When NaCuF6 (space group #166) (under 1.5 GPa pressure) is calculated with r2SCAN meta-GGA, the lowest zone-centre optic mode frequency (negative when imaginary) is -61.42 cm⁻¹.
When CsLiZnTe2 (space group #119) is calculated with PET-OMAD-S (machine-learned potential), the cell volume per atom is 30.0 Å^3/atom.
We ran PET-MAD-S 1.6 (machine-learned potential) on InGa2AlSb4 (space group #156) and found that its cell volume per atom is 30.5 Å^3/atom.
When SrPdAuAg (space group I-4m2) (on the lattice of CaPdAuAg) is calculated with r2SCAN meta-GGA, the mean distance to the closest neighbouring atom is 2.973 Å and the mean Sr-site bond distance (CN = 12) is 2.980 Å.
We ran HSE06 hybrid DFT on Hg3Te2Cl2 (space group #199) and found that its computed direct gap E_g,dir is 2.888 eV. Experiment gives it a smallest direct gap of 2.82 eV (295 K, absorption edge).
When BeNa2I3Br (space group Cm) is calculated with PBE0, the computed VBM–CBM gap is 5.49 eV.
When MgCd7SSe7 (space group #156) is calculated with DFT (PBEsol), the hole effective mass m_h* harmonically averaged over directions is 0.252 mₑ.
When Ba3Fe2PbO9 (space group #164) is calculated with PBEsol+SOC (remark: not the ground state), the magnetic moment per atom is 0.52 μB per atom.
We ran r²SCAN+rVV10 on LaSc2In3N6 (space group #156) and found that its cell volume per atom is 13.0 Å^3/atom.
When BaIrF6 (space group R-3m) (+0.75% biaxial strain in the (11-20) plane) is calculated with DFT (PBEsol) (remark: without LO-TO splitting), the highest-frequency Γ mode without LO–TO splitting is 609 cm⁻¹.
When CeAu2Cd (space group #225) is calculated with DFT-LDA (remark: doubtful: the average over energy may be far from the value at the Fermi level itself, and can even change the other way), the DOS near E_F (about ±0.2 eV) is 2.127 states/eV per atom.
We ran r2SCAN meta-GGA on rhombohedral Ba2BiSbO6 and found that its lowest zone-centre optic mode frequency (negative when imaginary) is 24.33 cm⁻¹.
We ran DFT (PBEsol) on FeIr5 (space group #65) and found that its cell volume per atom is 13.6 Å^3/atom.
We ran HSE06 hybrid DFT on Ba2HgCu (space group #160) and found that its computed VBM–CBM gap is 0.00 eV.
We ran r²SCAN+SOC on AgPbBi (space group #12) (remark: doubtful: the cells may differ in a second way, such as a distortion that only some of them made, so their differences needn't come from the stated change) and found that its DOS near E_F (about ±0.2 eV) is 0.238 states/eV per atom.
We ran r²SCAN+rVV10 on NbPd2Al (space group #123) and found that its basal-plane resistivity scaling figure of merit (ρ_0λ) is 7.818 10⁻¹⁶ Ω m² and its out-of-plane (c-axis) ρλ product is 14.39 10⁻¹⁶ Ω m².
We ran r2SCAN meta-GGA on TaVPt6 (space group #65) and found that its longest Pt–neighbour distance in the first coordination sphere is 2.797 Å.
When Ga3Sb3Te4Se2 (space group #2) is calculated with DFT-LDA (remark: doubtful: it includes the strain energy of another functional's geometry), the formation energy from the elements is -0.16 eV per atom.
We ran DFT-LDA on Ag2PbSTe2 (space group #36) and found that its cell volume per atom is 29.8 Å^3/atom.
We ran PBEsol0 on Y2CS (space group #160) ((11-20) plane strained biaxially by -0.75%) and found that its computed direct gap E_g,dir is 1.680 eV.
We ran DFT (PBEsol) on Mg3Cd2ZnS6 (space group #115) and found that its CBM effective mass is 0.20 mₑ.
When MgScGaS4 (space group Imma) (on the lattice of MgScInS4) is calculated with r²SCAN+rVV10, the computed direct gap E_g,dir is 0.765 eV.
When SrGaP (space group #129) is calculated with DFT (PBEsol) (remark: without LO-TO splitting), the highest-frequency Γ mode without LO–TO splitting is 361 cm⁻¹.
We ran DFT (PBEsol) on Ti2NiAg (space group P4/mmm) and found that its incompressibility is 142 GPa.
We ran r2SCAN meta-GGA on delafossite LaCuO2 and found that its lowest zone-centre optic mode frequency (negative when imaginary) is 114.8 cm⁻¹.
We ran PET-OMat-S (machine-learned potential) on LaSc2In3Te6 (space group #8) and found that its G_VRH is 12.20 GPa, its E_Hill is 31.93 GPa, its largest normal-mode wavenumber at the simulation cell's Brillouin-zone center is 202.4 cm⁻¹, its ΔH_mix relative to ScInTe2 (R3m) and LaInTe2 (R3m) is 11.20 meV/atom, its VRH Poisson's ratio is 0.308 and its longitudinal sound velocity v_l (polycrystalline) is 2.831 km/s.
When In5AlN3P3 (space group #156) is calculated with HSE12s, the DOS near E_F (about ±0.4 eV) is 0.038 states/eV per atom, the G_VRH is 43.66 GPa, the E_Hill is 114.4 GPa, the elastic constant C11 is 158.0 GPa, the elastic constant C12 is 69.00 GPa and the elastic constant C13 is 63.89 GPa.
We ran HSE06 hybrid DFT on Li2MgCdBiSb (space group #25) (remark: doubtful: it includes the strain energy of another functional's geometry) and found that its ΔH_mix relative to Li2MgCdBi2 (P-4m2) and Li2MgCdSb2 (P-4m2) is 1.906 meV/atom.
When Sc3O4Br (space group #123) is calculated with DD-r²SCANH, the computed direct gap E_g,dir is 3.832 eV.
We ran r²SCAN+SOC on Cu6ZnGe (space group #187) and found that its DOS near E_F (about ±0.2 eV) is 0.285 states/eV per atom.
We ran DFT-LDA on Mg3GaN (space group #221) (remark: without LO-TO splitting) and found that its highest-frequency Γ mode without LO–TO splitting is 521 cm⁻¹.
When CO2 (space group #166) (under 3 GPa pressure) is calculated with MACE-MPA-0+D3(BJ) (machine-learned potential), the cell volume per atom is 13.3 Å^3/atom. When CO2 (Pa-3) at ambient pressure is measured, the volume is 14.82 Å³/atom (150 K, diffraction).